Simulation summary

cubic InCuMg [F-43m, No. 216] by MS2 -> volume 19.7 Å³/atom
GaVO4 [I-4], at 4 GPa by GAM -> volume 15.0 Å³/atom
monoclinic ordered Sn0.1Si0.3Ge0.6 [Cm, No. 8] by CAM-B3LYP -> volume 23.0 Å³/atom
monoclinic Al2PdCuSc2 [C2/m, No. 12] by HISS -> volume 16.8 Å³/atom
perovskite MgGeO3 [Pnma] by MACE-MPA-0 (machine-learned potential) -> volume 9.5 Å³/atom; vs experiment: MgGeO3 (C2/c): volume = 10.88 Å³/atom (293 K, diffraction)
monoclinic VCu2TeS3 [Cm, No. 8] by HSE06+D3(BJ) -> volume 20.3 Å³/atom
trigonal Be6S5O [P31m, No. 157], -0.8% isotropic strain within the (0001) plane by DFT (r2SCAN) -> volume 12.8 Å³/atom
tetragonal Al6Rh4NbTa [I4/mmm, No. 139] by hybrid DFT (HSE06) -> volume 14.2 Å³/atom
Ir2Si3 [P-3m1] by PET-OMat-S (machine-learned potential) -> volume 14.8 Å³/atom
cubic ordered Mo0.5W0.5V2 [F-43m, No. 216] by DFT (r2SCAN) -> volume 14.1 Å³/atom
trigonal In2AuPd [P-3m1, No. 164] by r2SCAN+D3(BJ)+SOC -> volume 20.8 Å³/atom
trigonal Sn2Ir2Cd [P-3m1, No. 164] by hybrid DFT (HSE06) -> volume 19.2 Å³/atom